DFT results

1. Fe3GaSi2 (P6/mmm), +1.6% biaxial strain in the (0001) plane, other dimensions held: DFT-r2SCAN average DOS within approximately ±0.4 eV of the Fermi level 0.365 states/eV per atom, highest zone-center phonon frequency of the computed cell 438.1 1/cm, maximum spin magnetic moment on a single atom 2.117 μB, ΔE vs. the undeformed cell 7.624 meV per atom, mean in-plane stress σ∥ (positive = tensile) 5.550 GPa
2. Cu2In4SbPTe4 (C222, #21): BEEF-vdW softest optical mode frequency at q = 0 (negative if unstable) 40.57 1/cm
3. NbOI2 (C2/m, #12): DFT (LDA) (remark: doubtful: it includes the strain energy of another functional's geometry) ΔEf -1.69 eV per atom
4. Cs3AuIBr (Imm2, #44): optPBE-vdW ΔH_mix relative to Cs3AuI2 (Immm) and Cs3AuBr2 (Immm) 3.638 meV per atom
5. Ga3AlP2Sb2 (R3m), +1.2% uniaxial strain along [11-20]: DFT-r2SCAN ΔE vs. the undeformed cell 0.892 meV per atom, applied uniaxial stress (σ > 0 for tension) 1.034 GPa
6. TiRu2RhAl2 (Cmmm): DFT-r2SCAN d_max from Ru to its first coordination shell 2.622 Å
7. Na2GeClBr3 (Immm, #71): DFT-r2SCAN (remark: without LO-TO splitting) maximum zone-center phonon frequency (no LO-TO splitting) 171 1/cm
8. zinc-blende GaAs: DFT-r2SCAN density 5.280 g/cc, average nearest-neighbor distance 2.454 Å, unit-cell parameter a 5.667 Å, average bond length from As to its 4 closest atoms 2.454 Å [experimental value: density = 5.32 g/cm³ (cubic, 298 K), a = 5.653 Å (cubic zinc blende, XRD peak at bulk reference position)]
9. TiAuGa2 (P4/mmm, #123): DFT-PBEsol (remark: without LO-TO splitting) maximum zone-center phonon frequency (no LO-TO splitting) 250 1/cm
10. HfRuIrAl (F-43m, #216): DFT-r2SCAN cell volume per atom 15.2 Å3/atom
11. HgZnSSe (R3m): DFT-PBEsol elastic tensor component C44 18.54 GPa, ν (Hill average) 0.349, longitudinal wave velocity of the polycrystalline aggregate 3.662 km/s, transverse wave speed cT in a polycrystalline solid 1.764 km/s, Debye temperature ΘD from the average sound velocity 205.2 K
12. MgHfCuZn (Imm2, #44): DFT-PBEsol average DOS within approximately ±0.4 eV of the Fermi level 0.366 states/eV per atom
13. CdSnO3 (P2_1/m, #11), -2.25% uniaxial strain along [010]: r2SCAN+D3(BJ) theoretical band gap 1.42 eV [experimental value: unstrained CdSnO3 (Pnma): band gap = 3.0 eV (powder)]
14. Pt5Li (P4/mmm, #123): MS1 ΔEf -0.15 eV per atom
15. alpha-B (R-3m), at 2.5 GPa: DFT-HSE06 theoretical band gap 2.09 eV [experimental value: B (β-rhombohedral, R-3m) at ambient pressure: band gap = 1.56 eV]
16. CaZnLaAg (P4mm): DFT-r2SCAN ΔEf -0.28 eV per atom